Simulation summary

## Ga3AsP2O12 [C2]
HSE06@PBE results
theoretical smallest direct gap: 6.023 eV

## BaSrF4 [R-3m]
PBEsol results
remark: without LO-TO splitting
highest zone-center phonon frequency: 304 cm-1

## BaSr2Ti3O9 [Cmmm]
r2SCAN results
remark: doubtful
hole mass (harmonic mean over directions): 1.169 m_e

## ZnS [P63mc], +0.8% biaxial strain in the (11-20) plane
PBEsol results
lattice constant a: 3.805 Å
lattice constant c: 49.91 Å
density: 4.167 g/cm³
mean distance to the nearest neighbour: 2.325 Å
shortest distance from Zn to its first shell of neighbours: 2.324 Å
longest distance from Zn to its first shell of neighbours: 2.335 Å
measured: unstrained ZnS (16-layer polytype, P63mc): a = 3.82, c = 50.08 Å (diffraction); unstrained ZnS (wurtzite, P63mc): density 4.1 g/cm³ (300 K)

## FeBiBr [Pmn2_1]
SevenNet-l3i5 (machine-learned potential) results
remark: without LO-TO splitting
highest zone-center phonon frequency: 255 cm-1

## demicheleite-(Cl) (BiSCl) [Pnma], +1.5% uniaxial strain along [001]
PBE+D3(BJ) results
volume: 25 Å³/atom
measured: unstrained BiSCl (Pnma): volume 25.79 Å³/atom (diffraction)

## Mg6CdZnSe8 [Cmmm], under biaxial strain of -1% in the (100) plane
HSE06@PBE results
theoretical smallest direct gap: 1.225 eV

## Pb2ZrHfO6 [Fm-3m]
mBJ results
mean electron effective mass: 0.34 m_e

## YSc4GaN6 [Cmmm], under biaxial strain of -0.8% in the (010) plane
r2SCAN results
lattice constant a: 4.526 Å
lattice constant b: 13.61 Å
lattice constant c: 4.521 Å
density: 5.039 g/cm³
mean distance to the nearest neighbour: 2.231 Å
shortest distance from Ga to its first shell of neighbours: 2.237 Å

## VGeO4 [Cmmm]
PBE results
volume: 10 Å³/atom

## Cd2HgSeTe2 [P3m1]
Stillinger-Weber (force field) results
volume: 32 Å³/atom

## CsTlF3 [Fm-3m], under biaxial strain of +1% in the (001) plane
RPBE results
theoretical band gap: 1.9 eV

## Sn2GeSi7 [R3m], +3% biaxial strain in (0001), no Poisson relaxation
PET-OMAD-S (machine-learned potential) results
energy relative to the unstrained cell: 20.59 meV/atom
mean in-plane stress, positive in tension: 4.481 GPa

## AlTaO4 [Cmmm]
GW (G0W0 from LDA) results
theoretical smallest direct gap: 3.680 eV

## PdNi6Cu2Sn3 [P-3m1], at 6 GPa
r2SCAN results
theoretical band gap: 0.0 eV

## ZrTiVN [P-6m2], under biaxial strain of -3% in the (0001) plane
PBEsol results
density of states within about 0.2 eV of the Fermi level: 1.063 states/eV per atom
energy relative to the unstrained cell: 29.51 meV/atom
mean in-plane stress, positive in tension: -11.70 GPa

## ZnSiN2 [P-6m2], at 6 GPa
r²SCAN+D3(BJ) results
change in volume: -4.552 %

## cubic RbSnI3
PBE+SOC results
shear modulus (Hill average): 6.65 GPa
Young's modulus (Hill average): 17.35 GPa
elastic constant C11: 35.26 GPa
elastic constant C12: 4.48 GPa
elastic constant C44: 3.49 GPa
Poisson's ratio (Hill average): 0.304

## ZrTiCl8 [P2]
LDA results
remark: doubtful: it includes the strain energy of another functional's geometry
formation energy: -1.9 eV/atom

## diamond (C), under biaxial strain of -0.75% in the (111) plane
GW (G0W0 from PBE) results
theoretical smallest direct gap: 7.190 eV
measured: unstrained C (diamond, Fd-3m): smallest direct gap 7.3 eV (298 K)

## Hf2Ti2CN3 [Pmm2], under biaxial strain of +3% in the (010) plane
PET-OMAD-S (machine-learned potential) results
volume: 11 Å³/atom

## Ti2MoNiSi4 [Pm]
MACE-MPA-0 (machine-learned potential) results
formation energy: -0.5 eV/atom

## MgCdZn2S4 [Pm]
PBEsol results
volume: 21 Å³/atom

## Cd3CoSe2S2 [Amm2], spin-polarized, FM
PBE results
lattice constant a: 4.182 Å
lattice constant b: 8.331 Å
lattice constant c: 11.82 Å
density: 4.986 g/cm³
mean distance to the nearest neighbour: 2.476 Å

## ReSTe [R3m]
PBE+D3(BJ) results
formation energy: -0.1 eV/atom

## Ga2InN3 [P-3m1]
PBE results
remark: doubtful: the gap is so narrow that the bands may be inverted
mean electron effective mass: 0.21 m_e

## La2FeAlO6 [P4/mmm]
MACE-MPA-0 (machine-learned potential) results
lowest optical phonon at the zone centre (negative if imaginary): 47.77 cm⁻¹

## TaAsCl, 2D sheet, uniaxial strain of +0.8% parallel to the shortest primitive vector
PET-MAD-S 1.6 (machine-learned potential) results
remark: without LO-TO splitting
highest zone-center phonon frequency: 298 cm-1

## W3MoO12 [Pmm2], under biaxial strain of +2.25% in the (001) plane
PBE results
volume: 15 Å³/atom

## Au2AgSn [P-6m2]
SevenNet-l3i5 (machine-learned potential) results
formation energy: 0.0 eV/atom

## cubic Na3Bi, at 2 GPa
PBEsol results
volume: 25 Å³/atom

## LaSiGeTaO8 [I-4m2], under biaxial strain of +0.75% in the (100) plane
PBEsol results
remark: doubtful
mean electron effective mass: 2.01 m_e